{"formula": "anti-K2NiF4-type K4OBr2", "case": "+2% uniaxial strain along [110]", "xc": "DFT-PBEsol", "electron effective mass [m_e]": 0.38}
{"formula": "B5AlN4P2", "sg": "No. 146", "case": "-0.5% biaxial strain in the (0001) plane", "xc": "hybrid DFT (HSE06)", "electron effective mass [m_e]": 0.66}
{"formula": "Fr2AsOF5", "sg": "No. 107", "case": "at 4.5 GPa", "xc": "DFT-PBEsol", "electron effective mass [m_e]": 0.75}
{"formula": "Cs3RhCl6 (cesium rhodium chloride)", "sg": "No. 148", "xc": "GAM", "electron effective mass [m_e]": 1.39}
{"formula": "moissanite-6H (SiC)", "expt.": "electron mass 0.61 m_e (6H)", "xc": "DFT-PBEsol", "electron effective mass [m_e]": 0.49}
{"formula": "NaHg2InS4 (sodium mercury indium sulfide)", "sg": "No. 8", "xc": "DFT-PBEsol", "electron effective mass [m_e]": 0.08}
{"formula": "RbAgC2 (rubidium silver carbide)", "sg": "No. 131", "xc": "WC", "electron effective mass [m_e]": 0.45}
{"formula": "MgCd2Zn2O5", "sg": "Cm", "xc": "BEEF-vdW", "electron effective mass [m_e]": 0.14}
{"formula": "C7H3F2As", "sg": "P21/m", "case": "at 2 GPa", "xc": "HSE06+D3", "electron effective mass [m_e]": 2.12}
{"formula": "Y3TaO7 (yttrium tantalum oxide)", "sg": "No. 63", "case": "-3% biaxial strain in the (010) plane, other dimensions held", "xc": "DFT-PBEsol", "electron effective mass [m_e]": 1.16}
{"formula": "N", "sg": "No. 2", "case": "-1.5% uniaxial strain along [010]", "xc": "HSE06+D3(BJ)", "electron effective mass [m_e]": 1.21}
{"formula": "C3H5N9", "sg": "No. 2", "case": "at 1.5 GPa", "xc": "rVV10", "electron effective mass [m_e]": 2.00}
{"formula": "ZrGeO4", "sg": "No. 119", "xc": "DFT-PBEsol", "electron effective mass [m_e]": 0.60}
{"formula": "GaAlSe2 (gallium aluminum selenide)", "sg": "No. 187", "case": "-3% biaxial strain in the (0001) plane", "xc": "rMGGAC", "electron effective mass [m_e]": 0.73}
{"formula": "CdI2-type SiS2", "sg": "P-3m1", "case": "+4.5% shear strain between [0001] and [11-20]", "xc": "rMS-RPBEl", "remark": "doubtful", "electron effective mass [m_e]": 0.39}
{"formula": "15R-ZnS", "case": "+4.5% biaxial strain in the (0001) plane", "expt.": "unstrained ZnS (F-43m): electron mass 0.2 m_e (infrared cyclotron resonance in pulsed fields)", "xc": "DFT (r2SCAN)", "electron effective mass [m_e]": 0.19}
{"formula": "InGa5P2As4", "sg": "Pm", "case": "-1.2% biaxial strain in the (001) plane", "xc": "hybrid DFT (HSE06)", "electron effective mass [m_e]": 0.08}
{"formula": "NaLi2AcP2 (sodium lithium actinium phosphide)", "sg": "No. 164", "xc": "DFT-PBEsol", "electron effective mass [m_e]": 0.41}
{"formula": "PbBPO5", "sg": "P3221", "xc": "DFT (LDA)", "electron effective mass [m_e]": 0.81}
{"formula": "C10H10Fe", "sg": "P21/c", "case": "at 3 GPa", "xc": "mBEEF", "electron effective mass [m_e]": 3.29}
{"formula": "wolframite-type InNbO4", "case": "+1.6% uniaxial strain along [100], other dimensions held", "xc": "DFT-PBEsol", "electron effective mass [m_e]": 1.07}
{"formula": "ScGaN2", "sg": "P3m1", "case": "at 3 GPa", "xc": "DFT (LDA)", "electron effective mass [m_e]": 0.22}
{"formula": "LuBiC3N6", "sg": "No. 146", "case": "-1% biaxial strain in the (0001) plane", "xc": "LAK", "remark": "doubtful", "electron effective mass [m_e]": 1.37}
{"formula": "BaSrZr3O8 (barium strontium zirconium oxide)", "sg": "No. 8", "xc": "DFT (LDA)", "electron effective mass [m_e]": 1.69}
{"formula": "ZnSiO3", "sg": "No. 155", "case": "-1.5% biaxial strain in the (0001) plane", "xc": "DFT (r2SCAN)", "electron effective mass [m_e]": 0.34}
{"formula": "NaSrPbNbO6", "sg": "No. 216", "xc": "DFT-PBEsol", "electron effective mass [m_e]": 0.29}
{"formula": "GeSe2", "sg": "I-42d", "case": "at 6 GPa", "xc": "mBJ", "electron effective mass [m_e]": 0.42}
{"formula": "Sr2Ta2O7", "sg": "Cmc21", "case": "+1.5% uniaxial strain along [010]", "xc": "TASK", "electron effective mass [m_e]": 0.78}
{"formula": "Ge6SnSe8", "sg": "No. 148", "xc": "r2SCAN+rVV10", "electron effective mass [m_e]": 0.68}
{"formula": "MgBi2O4 (magnesium bismuth oxide)", "sg": "No. 12", "case": "at 3 GPa", "xc": "hybrid DFT (HSE06)", "electron effective mass [m_e]": 0.65}
{"formula": "Ba2SrCl6 (barium strontium chloride)", "sg": "No. 189", "xc": "AM05", "electron effective mass [m_e]": 0.59}
{"formula": "C18H14N2S4", "sg": "No. 14", "case": "-0.5% biaxial strain in the (100) plane", "xc": "r2SCAN+D4", "remark": "doubtful: the result may have an error that comes from the set-up or the analysis", "electron effective mass [m_e]": 2.37}